{"formula": "Ti8Ta4PtAu11C8", "sg": "R-3m", "xc": "r2SCAN", "magnetic moment per atom [μB per atom]": 0.00}
{"formula": "CuZr2N3", "sg": "R-3m", "xc": "HSE06", "magnetic moment per atom [μB per atom]": 0.00}
{"formula": "Mg2Si2AsP3", "sg": "C2", "xc": "r2SCAN", "magnetic moment per atom [μB per atom]": 0.00}
{"formula": "HfNi4Si2", "sg": "P42/mnm", "xc": "r2SCAN", "B0 [GPa]": 205}
{"formula": "LiY2I3", "sg": "I4/mmm", "xc": "r2SCAN+rVV10", "shear modulus [GPa]": 18, "Young's modulus E [GPa]": 44}
{"formula": "Zr4Mn3Fe3Co2", "sg": "P-6m2", "case": "compare: elements", "xc": "LDA", "V0 (LDA) [Å³ per atom]": 13.06, "energy of formation ΔEf (DFT-LDA) [eV atom⁻¹]": -0.266, "highest LDA on-site magnetic moment [Bohr magnetons]": 0.79}
{"formula": "Ca2MnAlO5", "sg": "Ima2", "xc": "r2SCAN+U", "volume [Å³ per atom]": 12.0, "experiment": "volume 11.87 Å³/atom (diffraction)"}
{"formula": "Ba9Bi2Te6", "sg": "P21/c", "case": "(10-1) face", "xc": "r2SCAN+rVV10", "ionization energy [eV]": 3.41}
{"formula": "Pr6Dy9H4O15F11", "sg": "Amm2", "xc": "r2SCAN", "formation enthalpy [eV atom⁻¹]": -3.53}
{"formula": "Ni3Ir2Zn4GeSb", "sg": "P3m1", "xc": "r2SCAN", "remark": "the magnetic order is undecided", "maximum local moment m_max [Bohr magnetons]": 0.30, "Js [T]": 0.00, "absolute spin polarisation at the Fermi level [%]": 0.00, "min(E_non-FM) − EFM [meV per magnetic atom]": -3}
{"formula": "TaSe5", "sg": "Cmcm", "xc": "r2SCAN+rVV10", "surface energy of the most stable facet and termination [J m-2]": 0.15, "work function Φ for the most stable facet and termination [eV]": 4.38}
{"formula": "Tl2WO4", "sg": "C2221", "xc": "HSE06", "calculated minimum direct band gap [eV]": 4.09}
{"formula": "MnCu4Sn", "sg": "F-43m", "xc": "r2SCAN", "shear modulus [GPa]": 63, "Young's modulus E [GPa]": 162}
{"formula": "LiZn2BS4", "sg": "I-42m", "xc": "r2SCAN", "magnetic moment per atom [μB per atom]": 0.00}
{"formula": "BiTiSbO6", "sg": "P312", "xc": "HSE06", "calculated minimum direct band gap [eV]": 3.09}
{"formula": "Ba2Ag2Te3", "sg": "R-3m", "case": "neutral vacant Ba site, Ba-rich conditions", "xc": "r2SCAN", "energy of formation [eV]": 5.54}
{"formula": "Bi2O2Te", "sg": "P-3m1", "xc": "HSE06", "calculated Eg [eV]": 1.14}
{"formula": "Sr3Hg9TeS11", "sg": "C2", "xc": "r2SCAN+rVV10", "B0 [GPa]": 35}
{"formula": "IrS2", "sg": "P-1", "xc": "r2SCAN", "magnetic moment per atom [μB per atom]": 0.00}
{"formula": "ZnBe3O4", "sg": "I-42m", "xc": "r2SCAN", "mass per unit volume [g cm⁻³]": 4.10, "decomposition energy ΔEd (compound minus competing phases) [meV atom⁻¹]": 83, "cohesive energy of the solid [eV atom⁻¹]": 5.59}
{"formula": "YFe2Si3", "sg": "P-3m1", "xc": "r2SCAN", "shear modulus [GPa]": 84, "Young's modulus E [GPa]": 208}
{"formula": "In23RuAs7Te24Se", "sg": "Cm", "xc": "r2SCAN+rVV10", "volume [Å³ per atom]": 33.3}
{"formula": "ZnTiN2", "sg": "P21", "xc": "derived from HSE06, and from the study of doping limits (r2SCAN+rVV10, against HSE06's band edges)", "Fermi energy range ΔEF between the two doping limits [eV]": 0.65}
{"formula": "LaBiO2I2", "sg": "P4mm", "xc": "r2SCAN+D4", "mass per unit volume [g cm⁻³]": 6.79, "decomposition energy ΔEd (compound minus competing phases) [meV atom⁻¹]": 21}